Computed values

With HSE06 hybrid DFT, we obtain for a slab cut parallel to the (0001) plane of tricopper silicide (thickness t ≈ 8 Å) (remark: doubtful: the k-mesh, or the interpolation on it, may be too coarse) a work function φ of 4.74 eV.
Calculations on W at the Ta position in Ta4V3Rh [P4/mmm] (site fraction 1/16) with r²SCAN+SOC (remark: doubtful: it includes the strain energy of another functional's geometry) yield a ΔE_sub of 0.16 eV.
Calculations on the (001) facet of FeCo4Ni4 [I4/mmm] (film thickness 3.5 Å) with r²SCAN+rVV10 yield a magnetic moment of 1.62 Bohr magnetons per atom.
With r2SCAN meta-GGA, we obtain for the (100) facet of YNiCuSi2 [I-4m2] (film thickness 7.9 Å) an electronic density of states near the Fermi level (within about 0.2 eV) of 0.600 states/eV per atom.
With r²SCAN+SOC, we obtain for FrLiPo [P4/nmm] a CBM effective mass of 0.14 m0.
With r²SCAN+rVV10, we obtain for a neutral W vacancy (next to 12 Co, 1 Nb and 3 Ta) in TaNbW2Co8 [P3m1] (36-atom cell, from the pure elements) (remark: doubtful: it includes the strain energy of another functional's geometry) a defect formation energy of -1.17 eV.
Calculations on the (11-20) facet of La2RuAlO6 [R-3] (film thickness 5.5 Å) with HSE06 hybrid DFT yield a magnetic moment of 0.30 Bohr magnetons per atom.
With DFT-LDA, we obtain for As at the Se position (8-fold site) in CmSe2 [P4/nmm] (site fraction 1/16) an electronic density of states near the Fermi level (within about 0.4 eV) of 0.219 states/eV per atom and a max. atomic spin moment m_s of 6.636 μB.
Calculations on a neutral S-site vacancy in HgSnS [P-1] (relative to the pure elements, supercell of 36 atoms) with BLYP (remark: doubtful: it includes the strain energy of another functional's geometry) yield a defect formation energy of 0.79 eV.
With r2SCAN meta-GGA, we obtain for Sb substituting for Te in Cd3S2Te [Fdd2] (1 in 4) a calculated largest eigenvalue gap in the neighborhood of the Fermi level of 0.793 eV and a calculated highest occupied to lowest unoccupied eigenvalue gap of 0.000 eV.
Calculations on Li2H6PtO6 [P-3] with HSE06+D3 yield a calculated band gap of 4.60 eV.
Calculations on the (110) facet of thortveitite-type cobalt(II) pyroarsenate (film thickness 14.9 Å) with HSE06 hybrid DFT yield a magnetic moment of 0.55 Bohr magnetons per atom.
With TASK, we obtain for the (110) facet of zinc-blende beryllium polonide [F-43m] (film thickness 6.2 Å) an E_vac − E_VBM of 5.11 eV.
Calculations on the (100) facet of LaPtAuSi2 [P4/nmm] (film thickness 6.5 Å) with SCAN+rVV10 yield an electronic density of states near the Fermi level (within about 0.2 eV) of 0.489 states/eV per atom.
Calculations on CoGaGe [F-43m] with PET-OMat-S (machine-learned potential) yield a frequency of the lowest Γ-point optical mode (negative values denote imaginary frequencies) of 174.5 cm-1.
With r2SCAN meta-GGA, we obtain for Ge at the Sb position in LaSn2Sb [P4/mmm] (site fraction 1/8) an a-axis lattice constant of 4.687 Å, a lattice parameter c of 5.043 Å, a ⟨d_NN⟩ (dopant site, 12-fold coordination) of 3.341 Å and a relative variation of the volume per atom of -1.099 %.
Calculations on the (100) facet of SnGe4C [I-4m2] (3.8 Å thick hydrogen-passivated film) with r²SCAN+SOC yield a calculated band gap of 0.28 eV.
Calculations on Hf at the Ti position (site 2 of 3) in Ti5Al2N3 [R-3m] (site fraction 1/20) with HSE06 hybrid DFT yield an electronic density of states near the Fermi level (within about 0.4 eV) of 0.350 states/eV per atom.
Calculations on a neutral Mg-on-Zn antisite defect in MgZnSSe [P63mc] (relative to the pure elements, supercell of 32 atoms) with MS1 (remark: doubtful: it includes the strain energy of another functional's geometry) yield a defect formation energy of -1.33 eV.
With HSE06 hybrid DFT, we obtain for SrCa5SSe3Te2 [Cm] an atomic volume of 28.7 Å³/atom.
Calculations on the (010) facet of GaAl4P4As [Imm2] (film thickness 9.7 Å) with DFT (PBEsol) yield an E_vac − E_VBM of 5.35 eV.
With r2SCAN meta-GGA, we obtain for Be3Zn3Si5GeAs12 [P1] an E_form of -0.27 eV/atom.
Calculations on Ba substituting for K in a sheet of KOsOBr4 (1 in 4) with DFT (PBEsol) (remark: doubtful: the cells may be in different spin or electronic states, so their differences needn't come from the stated change) yield a net spin magnetic moment per cell of 0.000 μB.
Calculations on the (010) facet of ScPd6Ga2 [C2/m] (film thickness 6.7 Å) with HSE06 hybrid DFT (remark: doubtful: it includes the strain energy of another functional's geometry) yield a specific surface energy of 1.18 J/m2.
With HSE06 hybrid DFT, we obtain for Pb substituting for Ga in TaV2Ga [P4/mmm] (1 in 8) a ΔE_sub of 1.71 eV.
With MS-PBEl, we obtain for the (001) facet of Sr3Rh4Zn2 [C2/m] (film thickness 8.3 Å) a work function φ of 2.69 eV.
With HISS, we obtain for AlPtNi12Cu2 [I4/mmm] a magnetic moment of 0.67 Bohr magnetons per atom.
With DFT (PBEsol), we obtain for Zr at the Ta position (3-fold site) in Ta3AlC2 MAX phase (site fraction 1/24) an electronic density of states near the Fermi level (within about 0.4 eV) of 0.240 states/eV per atom.
Calculations on LaCuW2O8 [P-1] with r2SCAN meta-GGA yield a calculated largest eigenvalue gap in the neighborhood of the Fermi level of 1.498 eV and a calculated highest occupied to lowest unoccupied eigenvalue gap of 1.498 eV.
With DD-RSH-CAM, we obtain for P at the Zn position (site 1 of 2) in alpha-trizinc divanadate (site fraction 1/6) (remark: doubtful) a calculated largest eigenvalue gap in the neighborhood of the Fermi level of 1.770 eV. Experimentally, undoped Zn3V2O8 (Cmce) has a band gap of 2.96 eV (powder, UV-vis absorption edge with integrating sphere).
Calculations on the (110) facet of Ti4MoIr5 [P4/mmm] (film thickness 4.0 Å) with HSE06 hybrid DFT yield a work function φ of 4.46 eV.
Calculations on ZrSnPtSe4S2 [Cm] with r²SCAN+rVV10 yield a mean nearest-neighbour (NN) distance of sulfur for a coordination number of 3 of 2.525 Å and a mean nearest-neighbour (NN) distance of selenium for a coordination number of 3 of 2.646 Å.